Computed values

Compound & Symmetry & Theory & Formation enthalpy [eV per atom] & experiment \\
\hline
In3Sn & Pm-3m & r²SCAN & 0.1 & - \\
SiPF$_{7}$ & No. 198 & r2SCAN+rVV10 & -3.0 & - \\
Fe6O7 & P21/c & r2SCAN+U & -1.5 & - \\
MgZn$_{2}$As$_{2}$ & No. 164 & r²SCAN & -0.4 & - \\
CuTeCl$_{5}$ & No. 5 & HSE06+D3 & -0.6 & - \\
ZnWN$_{2}$ & No. 156 & HSE06 & -0.3 & - \\
CsAuGe$_{2}$Cl$_{6}$ & No. 205 & r²SCAN & -1.2 & - \\
Ga2Ge2O7 & P2/m & r²SCAN & -1.9 & - \\
Mg2BN2Br & P-6m2 & r²SCAN & -1.2 & - \\
La$_{4}$BiO$_{4}$I & No. 12 & r²SCAN & -3.1 & - \\
ScMg$_{3}$Si$_{4}$ & No. 25 & r²SCAN & -0.2 & - \\
ScAlSe3 & R3m & r2SCAN+rVV10 & -1.5 & - \\
ordered PbZr$_{0.75}$Ti$_{0.25}$O$_{3}$ & No. 6 & r2SCANh & -2.7 & - \\
ordered K$_{0.625}$Na$_{0.25}$Li$_{0.125}$Si & No. 19 & r²SCAN & -0.1 & - \\
Ti$_{6}$OsSi & No. 200 & r²SCAN & -0.4 & - \\
Cs2NaAs3O9 & P21/c & r²SCAN & -1.6 & - \\
Cs2Cu2SiTe4 & Ibam & HSE06 & -0.6 & - \\
Nb$_{2}$MoSe & No. 133 & r²SCAN & -0.2 & - \\
ZrPdPt2 & P4/mmm & r²SCAN & -1.0 & - \\
Ca$_{4}$CrV$_{3}$O$_{12}$ & No. 2 & r²SCAN & -3.0 & - \\
TbGaH$_{2}$ & No. 63 & r²SCAN & -0.6 & - \\
RbCo$_{2}$Sb$_{2}$ & No. 139 & r²SCAN & -0.1 & - \\
Mg$_{3}$Ga$_{2}$SiO$_{8}$ & No. 212 & r²SCAN & -2.7 & - \\
LiNbO3-type ZnSnO3 & R3c & HSE06 & -1.6 & - \\
CaNd$_{2}$NS$_{2}$ & No. 164 & r²SCAN & -2.1 & - \\
Li$_{2}$La$_{2}$Y$_{4}$Ga & No. 139 & r²SCAN & -0.1 & - \\
WMo3S8 & Pmmn & HSE06+D3 & -1.0 & - \\
NaBa$_{2}$SiO$_{4}$F & No. 140 & r²SCAN & -3.1 & - \\
CdSe & P42/mnm & HSE06 & -0.7 & CdSe (P63mc): formation enthalpy -140 kJ/mol (298 K, thermochemical tables) \\
ScZrVB$_{6}$ & No. 187 & r²SCAN & -0.9 & - \\
Ca$_{8}$FeGe & No. 129 & r²SCAN & -0.1 & - \\
LaMgP$_{2}$ & No. 14 & r²SCAN & -1.1 & - \\